With SevenNet-l3i5 (machine-learned potential), we obtain for As2CdHf in R-3m (remark: without LO-TO splitting) a top optical phonon of 189 cm-1. Calculations on CoGa2Y in Cmcm with MACE-MPA-0 (machine-learned potential) (remark: without LO-TO splitting) yield a top optical phonon of 202 cm-1. Calculations on AlBIr4Tl4 in C2/m with PET-OMAD-S (machine-learned potential) (remark: without LO-TO splitting) yield a top optical phonon of 665 cm-1. With DFT (PBEsol), we obtain for rock salt SSn (remark: without LO-TO splitting) a top optical phonon of 37 cm-1. With r2SCAN+D3(BJ)-ATM, we obtain for NbO10P2Sb in P4mm (remark: without LO-TO splitting) a top optical phonon of 1181 cm-1. Calculations on Ba2CuF2O2 in I4/mmm with HSE06 hybrid DFT (remark: without LO-TO splitting) yield a top optical phonon of 519 cm-1. With DFT (PBEsol), we obtain for I4InNa2Tl in P2/m (remark: without LO-TO splitting) a top optical phonon of 135 cm-1. With PET-MAD-S 1.6 (machine-learned potential), we obtain for ordered Cs0.5K1.5Te in P-4m2 (remark: without LO-TO splitting) a top optical phonon of 132 cm-1. Calculations on CdMgSSe in Cm with PET-OMat-S (machine-learned potential) (remark: without LO-TO splitting) yield a top optical phonon of 309 cm-1. With EAM (force field), we obtain for Al5PtTi2 in Cmmm (remark: without LO-TO splitting) a top optical phonon of 302 cm-1. With PET-OMAD-S (machine-learned potential), we obtain for Ca2MgPd2 in Immm ((001)-plane biaxial strain: +2.4%, cell clamped out of plane) (remark: without LO-TO splitting) a top optical phonon of 254 cm-1. With r2SCAN meta-GGA, we obtain for W5Mo in P4/mmm (remark: without LO-TO splitting) a top optical phonon of 251 cm-1. Calculations on BiBrCaS2 in C2/m with r2SCAN meta-GGA (remark: without LO-TO splitting) yield a top optical phonon of 301 cm-1. With DFT (PBEsol), we obtain for CdGeLi2S2Se2 in P1 (remark: without LO-TO splitting) a top optical phonon of 397 cm-1. Calculations on AgSbSn2 in R3m with PET-OMAD-S (machine-learned potential) (remark: without LO-TO splitting) yield a top optical phonon of 136 cm-1. With Stillinger-Weber (force field), we obtain for Cd3HgSTe3 in P3m1 (remark: without LO-TO splitting) a top optical phonon of 334 cm-1. Calculations on YZnSn2 in P4/nmm with DFT-LDA (remark: without LO-TO splitting) yield a top optical phonon of 199 cm-1. With DFT (PBEsol), we obtain for Ba3HfO9TiZr in P3m1 ((0001)-plane biaxial strain: +2%, cell clamped out of plane) (remark: without LO-TO splitting) a top optical phonon of 740 cm-1. Calculations on Cs2F4Zn in I4/mmm with HSE06 hybrid DFT (remark: without LO-TO splitting) yield a top optical phonon of 375 cm-1. With DFT-LDA, we obtain for CaHg2Mg2 in I4/mmm (same cell size and shape as CaMg2Au2) (remark: without LO-TO splitting) a top optical phonon of 345 cm-1. With MACE-MPA-0 (machine-learned potential), we obtain for Cu2LaSi in R-3m (same cell size and shape as LaNi2Si) (remark: without LO-TO splitting) a top optical phonon of 332 cm-1. With PET-OMat-S (machine-learned potential), we obtain for CuHg2GaTe4 in I-42m (remark: without LO-TO splitting) a top optical phonon of 177 cm-1. With SevenNet-0 (machine-learned potential), we obtain for AuCsMgTe2 in Cmme ((010) in-plane biaxial strain of +3%) (remark: without LO-TO splitting) a top optical phonon of 232 cm-1. Experiment gives NaInS2 (rhombohedral layered, R-3m) a highest zone-centre phonon of 293 cm⁻¹ (film, 300 K, Raman). With DFT (PBEsol), we obtain for NaInS2 in P3m1 (remark: doubtful; without LO-TO splitting) a top optical phonon of 300 cm-1. Calculations on K4NiS8Sb2 in P-1 with DFT-LDA (remark: without LO-TO splitting) yield a top optical phonon of 384 cm-1. Calculations on RuO4 in I-42m (at 3 GPa) with DFT-LDA (remark: without LO-TO splitting) yield a top optical phonon of 971 cm-1. Calculations on InN6Sc5 in Pmmm with DFT (PBEsol) (remark: without LO-TO splitting) yield a top optical phonon of 630 cm-1. With DFT (PBEsol), we obtain for O6SiSnZn2 in R3 (remark: without LO-TO splitting) a top optical phonon of 743 cm-1. Calculations on Ga2Ni3Zn in P-3m1 with HSE06 hybrid DFT (remark: without LO-TO splitting) yield a top optical phonon of 233 cm-1. With PET-MAD-S 1.6 (machine-learned potential), we obtain for Ba6SeTe3S2 in C2 (remark: without LO-TO splitting) a top optical phonon of 185 cm-1. Calculations on Sb4Se3 in R-3m (pressurized to 3 GPa) with DFT-LDA (remark: without LO-TO splitting) yield a top optical phonon of 195 cm-1. With DFT (PBEsol), we obtain for ordered Al0.5Ga0.5F3 in R-3 (remark: without LO-TO splitting) a top optical phonon of 662 cm-1.